Simulation summary

formula  symmetry  case  theory  remark  result  measured
Ag₅NiSn₂  #59  -  DFT (PBE)  doubtful: it includes the strain energy of another functional's geometry  formation energy 0.08 eV per atom  -
Zn₂SeS  #156  -  PW91  -  mean electron effective mass 0.13 electron masses  -
CdZnTe₂  #160  -  DFT (PBEsol)  -  calculated smallest direct gap 0.739 eV  -
Ba₂BiTaO₆  #123  -  DFT (PBE)  -  volume 16.2 Å³ per atom  -
Rb₄PdPtC₄  #12  +3% shear deformation between [010] and [100]  DFT (PBEsol)  doubtful  hole mass (harmonic mean over directions) 0.526 m_e  -
HgSiSb₂  #160  -  PET-OMAD-S (machine-learned potential)  doubtful: it includes the strain energy of another functional's geometry  formation energy 0.30 eV per atom  -
Fe2PdPt3Ni2  Pmmm  -  PET-OMat-S (machine-learned potential)  -  formation energy -0.18 eV per atom  -
Ge₅Si₃  #156  ε_biax = +1.2% in the (0001) plane  DFT (r2SCAN)  -  volume 22.1 Å³ per atom  -
molybdenum(IV) telluride (MoTe₂)  -  two-dimensional crystal, uniaxial strain of +1.2% parallel to the shortest primitive vector  Stillinger-Weber (force field)  -  energy relative to the unstrained cell 1.312 meV/atom; uniaxial stress, positive in tension 0.947 N/m  -
AlC  #194  -  DFT (PBE)  without LO-TO splitting  highest zone-center phonon frequency 653 cm⁻¹  -
Pb₂SeTe  #166  -  DFT (r2SCAN)  -  calculated smallest direct gap 0.938 eV  PbSe0.5Te0.5 (alloy, Fm-3m): band gap = 0.3 eV (300 K, optical gap)
Pb2MoWO8  I-4  -1% uniaxial strain along [110]  DFT (PBE)  -  energy relative to the unstrained cell 0.389 meV/atom; uniaxial stress, positive in tension -0.798 GPa  -
willemite-II Si3N4  I-43d  -  DFT (PBEsol)  -  calculated smallest direct gap 4.136 eV  Si3N4 (c (cubic), Fd-3m): band gap = 4.8 eV
CdZn₃O₄  #8  -  MACE-MPA-0 (machine-learned potential)  -  lowest optical phonon at the zone centre (negative if imaginary) 63.03 cm⁻¹  -
Cu₂BiSbO₄  #11  -  hybrid DFT (HSE06)  -  calculated band gap 1.26 eV  -
Pt₄VSi₃  #6  -  DFT (PBEsol)  -  mean distance from the V site to its 8 nearest neighbours 2.713 Å  -